First-principles data

VMoSSe3 in P3m1 (on the lattice of TaMoSSe3) was studied in HSE06+D3(BJ) (remark: doubtful), where its calculated band gap equals 0.33 eV.
Within LDA (VWN), cubic AlPt₂V in Fm3̄m is found to have a calculated band gap of 0.00 eV.
trigonal PtS₄Se₂Sn₂ in P3m1 was studied in HSEsol, where its calculated band gap equals 0.89 eV.
orthorhombic HfO₄Pb in Cmmm (on the lattice of HfSnO4) was studied in GLLB-SC, where its calculated band gap equals 3.54 eV.
Within HSE, rhombohedral AsCa₂Rh₃ in R3̄m (+1% biaxial strain in the (0001) plane, other dimensions held) is found to have a calculated band gap of 0.00 eV.
Within HSE, BeMgSe2 in I-42d is found to have a calculated band gap of 3.67 eV.
Within vdW-DF-C09, cubic CH₄ in I4̄3m is found to have a calculated band gap of 7.68 eV.
Within HSE, LaMg in Cmcm (remark: doubtful: it relaxed to a cell whose proportions differ from the given one's by over 8%) is found to have a calculated band gap of 0.00 eV. Experimentally, LaMg (Pm-3m) has a band gap of 0 eV (a metal, no gap).
Within GGA-PBEsol, orthorhombic AlGa₅N₆ in Cmmm is found to have a calculated band gap of 0.64 eV.
cubic F₆MnZr (+1% biaxial strain in the (001) plane) was studied in PBE0, where its calculated band gap equals 6.58 eV.
rhombohedral C₅N₄ in R3c was studied in TM, where its calculated band gap equals 6.05 eV.
orthorhombic AsGaIn₅P₅ in Pmm2 (on the lattice of In5GaP5Sb) was studied in HSE, where its calculated band gap equals 0.99 eV.
Within HISS, rhombohedral Al₂GaInO₆ in R3̄ (+1% uniaxial strain along [0001]) is found to have a calculated band gap of 6.03 eV.
orthorhombic As₄GaIn₃ in Pmm2 was studied in HISS, where its calculated band gap equals 0.94 eV. Measurements on In0.75Ga0.25As (alloy, F-43m) find a band gap of 0.57 eV (12 K, band-to-band photoluminescence peak).
Within rVV10, rhombohedral Al₂CaS₄ in R3̄m is found to have a calculated band gap of 1.44 eV. Measurements on Al2CaS4 (Fddd) find a band gap of 4.83 eV (single crystal, 13 K, optical absorption).
Within HISS, cubic Au₄LaPd in F4̄3m is found to have a calculated band gap of 0.00 eV.
tetragonal RhTa₂V in P4/mmm was studied in HSE12, where its calculated band gap equals 0.00 eV.
Within DD-RSH-CAM, trigonal Al₂BaGa₂O₈Sr in P3̄ (+0.5% biaxial strain in the (0001) plane) is found to have a calculated band gap of 7.45 eV.
Within HSEsol+SOC, cubic Cl₆Cs₂LiTl in Fm3̄m is found to have a calculated band gap of 2.75 eV.
Within DD-r2SCANH, TeSe2 in C2 is found to have a calculated band gap of 1.53 eV.
Within HSE, hexagonal LiPSr in P6₃/mmc is found to have a calculated band gap of 2.07 eV.
Within RS-DDH, rhombohedral Ga₄S₂SeTe in R3m is found to have a calculated band gap of 1.28 eV.
Within r²SCAN, trigonal HgTe₂Zn in P3m1 (-3% biaxial strain in the (11-20) plane) is found to have a calculated band gap of 0.40 eV.
Within DD-r2SCANH, tetragonal AgGaS₄Zn₂ in I4̄2m is found to have a calculated band gap of 3.18 eV.
Within optB86b-vdW, orthorhombic AlAs₂In₃Sb₂ in Cmm2 (+0.5% uniaxial strain along [010]) is found to have a calculated band gap of 0.00 eV.
orthorhombic AgHf₂Ni in Amm2 was studied in r2SCAN+rVV10, where its calculated band gap equals 0.00 eV.
orthorhombic Al₃CaGe₂La₂Pt in Amm2 was studied in r2SCAN+SOC, where its calculated band gap equals 0.00 eV.
ZnSnAs2 in I-42d (on the lattice of ZnSnP2) was studied in vdW-DF3-opt1, where its calculated band gap equals 0.29 eV. Experimentally, unstrained ZnSnAs2 (I-42d) has a band gap of 0.73 eV.
monoclinic MgO₂S₂Zn₃ in C2 was studied in HISS, where its calculated band gap equals 3.57 eV.
Within B3PW91, tetragonal AlS₂Tl in I4̄m2 is found to have a calculated band gap of 2.68 eV.
Within GW (G0W0 from r2SCAN), Ba2AgO2I in R-3m is found to have a calculated band gap of 3.77 eV.
monoclinic HLaSTe in Pm was studied in rev-vdW-DF2, where its calculated band gap equals 1.89 eV.